{"formula": "scandium chromium nitride (Sc2CrN3)", "sg": "P-3m1, no. 164", "xc": "the RPA on formation and cohesion (on r2SCAN's orbitals)", "formation energy by the RPA [eV per atom]": -1.62, "cohesive energy by the RPA [eV per atom]": 5.92}
{"formula": "yttrium bismuth indium oxide (YBiIn2O6)", "sg": "P21/m, no. 11", "xc": "r2SCAN+rVV10", "volume [Å³/atom]": 13.2}
{"formula": "(010)-oriented NaBa2B17C surface", "sg": "Cm, no. 8", "xc": "r²SCAN", "ionization potential [eV]": 4.77}
{"formula": "strontium copper iridium oxide (Sr2Cu2IrO5)", "sg": "P2/m, no. 10", "xc": "r²SCAN", "density [g/cm³]": 6.40, "energy above competing phases [meV/atom]": 317, "cohesive energy [eV/atom]": 4.66, "states at Fermi level [per eV per atom]": 0.33}
{"formula": "palladium titanium oxide (PdTiO4)", "sg": "Pmn21, no. 31", "xc": "r2SCANh", "calculated least direct gap [eV]": 2.05, "calculated band gap with spin-orbit coupling [eV]": 1.74, "density [g/cm³]": 5.86, "energy above competing phases [meV/atom]": 29}
{"formula": "technetium manganese boride (Tc2MnB)", "sg": "Cmcm, no. 63", "xc": "r²SCAN", "formation energy [eV/atom]": -0.29}
{"formula": "manganese nickel nitride (Mn3Ni2N)", "sg": "P4132, no. 213", "xc": "r²SCAN", "gain of a spin spiral over the lowest collinear order [meV per magnetic atom]": 0.0, "twist of the spin spiral [° per nm]": 0, "angle from collinear of the spiral's nearest spins that turn [°]": 0.00}
{"formula": "silver aluminum iodide (AgAlI4)", "sg": "I-4, no. 82", "xc": "derived from r2SCAN and from the RPA on the volume (on r2SCAN's orbitals)", "shrinkage by the RPA [%]": 7.0}
{"formula": "iridium tantalum oxide (IrTaO5)", "sg": "P-1, no. 2", "xc": "r2SCAN+rVV10", "magnetic moment [μB/atom]": 0.00}
{"formula": "Li8FeCo7Ge8", "sg": "P-4m2", "xc": "r²SCAN", "remark": "the magnetic order is undecided", "magnetic moment [μB/atom]": 0.10}
{"formula": "ruthenium niobium oxide (RuNb2O5)", "sg": "P-1, no. 2", "xc": "r²SCAN", "density [g/cm³]": 6.14, "energy above competing phases [meV/atom]": 130, "cohesive energy [eV/atom]": 6.57, "states at Fermi level [per eV per atom]": 0.13}
{"formula": "LiPt2Al", "sg": "P4/mmm", "case": "(113) surface", "xc": "r²SCAN", "work function [eV]": 4.49}
{"formula": "copper zinc oxide (Cu2ZnO4)", "sg": "P2/c, no. 13", "xc": "r²SCAN", "volume [Å³/atom]": 11.1}
{"formula": "(110)-oriented intermetallic V5Rh3 surface", "sg": "P-4m2, no. 115", "xc": "r²SCAN", "work function [eV]": 4.16}
{"formula": "ErH2(BH4)", "sg": "P-1", "xc": "r2SCAN+rVV10", "density [g/cm³]": 4.53, "energy above competing phases [meV/atom]": 52}
{"formula": "calcium titanium oxide (Ca3TiO5)", "sg": "P4/mbm, no. 127", "xc": "r²SCAN", "formation energy [eV/atom]": -3.29}
{"formula": "intermetallic FePdAl2", "sg": "P4/mmm, no. 123", "xc": "r²SCAN", "density [g/cm³]": 6.91, "cohesive energy [eV/atom]": 4.57, "states at Fermi level [per eV per atom]": 0.246}
{"formula": "magnesium fluoride (MgF2)", "sg": "P-62m, no. 189", "expt.": "MgF2 (P42/mnm): volume = 10.73 Å³/atom (diffraction)", "xc": "r²SCAN", "volume [Å³/atom]": 9.2}
{"formula": "Cu3SiO3", "sg": "P1, no. 1", "xc": "r²SCAN", "formation energy [eV/atom]": -1.43}
{"formula": "iron aluminum boride (FeAlB4)", "sg": "P6/mmm, no. 191", "xc": "r²SCAN", "largest atomic moment [μB]": 2.78, "magnetisation [T]": 0.00, "size of the spin polarisation at Fermi level [%]": 0.00, "lead of parallel spins over the best other order [meV per magnetic atom]": -20}
{"formula": "CsMo2Br7", "sg": "I41/amd", "xc": "r2SCAN+U+rVV10", "volume [Å³/atom]": 30.5}
{"formula": "LaV3SiBi", "sg": "Pmm2", "xc": "r²SCAN", "magnetic moment [μB/atom]": 0.00}
{"formula": "intermetallic ZrFe2Co2Al8", "sg": "P4/nmm, no. 129", "xc": "r²SCAN", "volume [Å³/atom]": 13.9}
{"formula": "intermetallic VAu3", "sg": "P4/mmm, no. 123", "xc": "r2SCAN+rVV10", "formation energy [eV/atom]": -0.13}